Computed values

crystal & space group & system & method & remark & result & experiment \\
\hline
zincblende AlP & F$\bar{4}$3m & - & GFN1-xTB (tight binding) & - & cell volume per atom 21.5 Å³ per atom & - \\
W$_{3}$Nb$_{2}$ & R$\bar{3}$m & at the lattice parameters of W$_{3}$Mo$_{2}$ & optB86b-vdW & - & density of electronic states g(E) within roughly 0.2 eV on either side of the Fermi level 0.453 states/eV per atom & - \\
HAlO2 & Pmn21 & - & PBEsol & without LO-TO splitting & highest optical phonon frequency at Γ 1971 cm⁻¹ & HAlO2 (boehmite, orthorhombic, Cmc21): highest zone-centre phonon = 3290 cm⁻¹ (powder, 300 K, FTIR) \\
δ-TiN & - & uniaxial strain ε = +2.4% along [001] & GFN1-xTB (tight binding) & - & cell volume per atom 9.3 Å³ per atom & unstrained TiN (Fm-3m): volume = 9.51 Å³/atom (diffraction) \\
alpha-Mg$_{3}$Sb$_{2}$ & - & uniaxial strain ε = -2% along [11$\bar{2}$0] & PBEsol & - & energy relative to the unstrained structure 1.758 meV/atom; σ (uniaxial, tension positive) -1.106 GPa & - \\
Au$_{5}$Sn & R32 & uniaxial strain ε = +0.8% along [0001] & PBEsol & doubtful & energy relative to the unstrained structure 0.386 meV/atom & - \\
RhPt & P4/mmm & - & r2SCAN+rVV10 & - & cell volume per atom 14.4 Å³ per atom & - \\
HfRuPtSi2 & I-4m2 & - & PBEsol & - & lowest zone-centre optic mode frequency (negative when imaginary) 82.54 cm⁻¹; phonon contribution to the basal-plane electrical resistivity at 300 K 29.62 μΩ-cm; phonon-limited resistivity along the c axis at 300 K 14.47 μΩ-cm; electron-phonon coupling constant λ 0.461; electronic mean free path ℓ at 300 K 6.425 nm & - \\
hcp Mg & - & under biaxial strain of +1% in the (0001) plane & r²SCAN & doubtful & average band velocity magnitude at E$_{F}$ 9.260 10⁵ m/s & - \\
Sc$_{2}$GaN$_{3}$ & I4/mmm & - & PBEsol & - & Voigt–Reuss–Hill shear modulus 145.6 GPa; VRH-averaged elastic modulus E 355.2 GPa; single-crystal elastic constant C11 421.4 GPa; single-crystal elastic constant C12 69.43 GPa; single-crystal elastic constant C13 137.3 GPa & - \\
HfMoN$_{2}$ & P$\bar{6}$m2 & - & PBEsol & - & mean ρ$_{0}$ × λ over crystal directions 9.432 10⁻¹⁶ Ω m²; ρλ figure of merit for basal-plane transport 8.646 10⁻¹⁶ Ω m²; (ρλ)_c 11.53 10⁻¹⁶ Ω m²; Poisson's ratio (Hill) 0.313; longitudinal acoustic velocity (polycrystalline average) 6.415 km/s; shear sound speed (polycrystalline) 3.347 km/s & - \\
bcc Li & - & at 0.5 gigapascals & r²SCAN & - & resistivity ρ at 300 K 10.2 μΩ-cm & Li (Im-3m) at ambient pressure: resistivity = 8.55 μΩ cm (273 K, conductivity) \\
TiSiC2 & R3m & - & GW (G0W0 from PBE) & - & calculated minimum direct band gap 1.942 eV & - \\
WMoSi & R3m & - & r²SCAN & - & ΔE$_{f}$ 0.25 eV/atom & - \\
delafossite AgInO2 & R-3m & at 16 GPa & PBEsol & - & lattice constant a 3.121 angstrom; c-axis length 18.63 angstrom; crystallographic density D$_{x}$ 8.076 g/cm3; average nearest-neighbor distance 2.033 angstrom; minimum first-shell distance around O 2.008 angstrom; distance from O to its farthest first-shell neighbor 2.109 angstrom & AgInO2 (3-layer polytype, R-3m) at ambient pressure: a = 3.276, c = 18.875 Å (powder X-ray diffraction) \\
LaTe & P6$_{3}$/mmc & - & PBEsol & - & K$_{0}$ 59 GPa & LaTe (Fm-3m): bulk modulus = 60.6 GPa \\
KNaTe & P4/nmm & - & PBEsol & - & lowest zone-centre optic mode frequency (negative when imaginary) 58.97 cm⁻¹; mean high-frequency relative permittivity 4.375; κ$_{l}$,avg (300 K) 1.405 W m⁻¹ K⁻¹; basal-plane (⊥ c) lattice thermal conductivity at T = 300 K 1.544 W m⁻¹ K⁻¹; lattice thermal conductivity in the c direction at 300 K 1.128 W m⁻¹ K⁻¹; directionally averaged lattice thermal conductivity at 300 K without isotope scattering 1.414 W m⁻¹ K⁻¹ & - \\
β-cristobalite SiO$_{2}$ & I$\bar{4}$2d & - & rSCAN & doubtful: it includes the strain energy of another functional's geometry & energy relative to the rutile phase -117.6 meV/atom & - \\
rocksalt ScS & - & at 7.5 gigapascals & PET-OMAD-S (machine-learned potential) & - & Voigt–Reuss–Hill shear modulus 68.14 GPa; VRH-averaged elastic modulus E 175.4 GPa; single-crystal elastic constant C11 351.2 GPa; single-crystal elastic constant C12 30.27 GPa; single-crystal elastic constant C44 35.10 GPa; Poisson's ratio (Hill) 0.287 & - \\
MgGeN$_{2}$ & R3m & under biaxial strain of -1.5% in the (0001) plane & optB88-vdW & - & cell volume per atom 12.2 Å³ per atom & - \\
ordered Sc$_{0.25}$Al$_{0.75}$N & P3m1 & - & r²SCAN & - & cell volume per atom 11.4 Å³ per atom & - \\
CSi$_{3}$ & R3m & - & PBEsol & - & calculated bandgap 0.00 eV & - \\
LiPd & P$\bar{6}$m2 & - & r²SCAN & - & lowest zone-centre optic mode frequency (negative when imaginary) 190.5 cm⁻¹; phonon contribution to the basal-plane electrical resistivity at 300 K 2.304 μΩ-cm; phonon-limited resistivity along the c axis at 300 K 9.590 μΩ-cm; electron-phonon coupling constant λ 0.113; electronic mean free path ℓ at 300 K 40.86 nm & - \\
ZrWSi$_{2}$ & P$\bar{6}$m2 & - & PBEsol & - & cell volume per atom 17.0 Å³ per atom & - \\
LiAg & P4/nmm & 2:2 superlattice & MACE-MPA-0 (machine-learned potential) & - & cell volume per atom 17.1 Å³ per atom & LiAg (Pm-3m): volume = 15.90 Å³/atom (diffraction) \\
PtTe & P-6m2 & - & PBEsol & - & cell volume per atom 22.0 Å³ per atom & PtTe (P63/mmc): volume = 19.93 Å³/atom (diffraction) \\
rocksalt NaBr & Fm$\bar{3}$m & under biaxial strain of -0.5% in the (110) plane & GW (G0W0 from PBE) & - & calculated minimum direct band gap 6.622 eV & unstrained NaBr (Fm-3m): band gap = 7.1 eV \\
InGaPSb & P4mm & - & PBEsol & - & Debye temperature Θ$_{D}$ from the average sound velocity 176.5 K & - \\
hcp Ru & - & - & GFN1-xTB (tight binding) & without LO-TO splitting & highest optical phonon frequency at Γ 200 cm⁻¹ & - \\
ScB$_{2}$C$_{2}$ & P4/mbm & - & r²SCAN & - & calculated bandgap 0.00 eV & - \\
rock-salt ZrN & Fm-3m & - & PBEsol & - & lattice constant a 4.552 angstrom; crystallographic density D$_{x}$ 7.410 g/cm3; average nearest-neighbor distance 2.276 angstrom; minimum first-shell distance around N 2.276 angstrom; distance from N to its farthest first-shell neighbor 2.276 angstrom & a = 4.567 Å (NaCl type), density = 7.09 g/cm³ (cubic, 298 K) \\
dolomite CaMgC$_{2}$O$_{6}$ & R$\bar{3}$ & -3% biaxial strain parallel to (0001), zero out-of-plane strain & PET-OMat-S (machine-learned potential) & - & energy relative to the unstrained structure 16.98 meV/atom; mean in-plane normal stress in the tension-positive convention -8.743 GPa & - \\